GeBiSbTe4, 2D sheet by GLLB-SC => calculated energy band gap 1.45 eV
ilmenite-type magnesium metagermanate by r²SCAN+D3(BJ) => formation energy -2.45 eV atom⁻¹ [measured: MgGeO3 (phase not stated): formation enthalpy = -1208.3 kJ/mol (298 K)]
Mg4Zn3CdTe8 (C2, No. 5) by HSEsol => calculated energy band gap 2.47 eV
Cs2Mg2KTlTe4 (Cm, No. 8), +1.5% shear strain between [100] and [010] by N12 => hole conductivity effective mass (directional harmonic mean) 0.750 m_0
CaCu2GeSe4 (I-4, No. 82) by PBEsol => average volume per atom 24.1 A^3/atom
ZnCN2 (zinc cyanamide) (R-3m, No. 166) by LDA => calculated energy band gap 2.06 eV [measured: ZnCN2 (I-42d): band gap = 4.32 eV (indirect gap)]
CoNiAgCu (Pmm2, No. 25), -0.5% uniaxial strain along [001] by LDA => orbital moment of the most magnetic element 0.114 μ_B, total energy per atom referenced to zero strain 0.205 meV/atom, uniaxial stress σ (positive in tension) -0.941 GPa
BaBi2O4 (R-3m, No. 166) by HSE06+D3 => calculated energy band gap 3.29 eV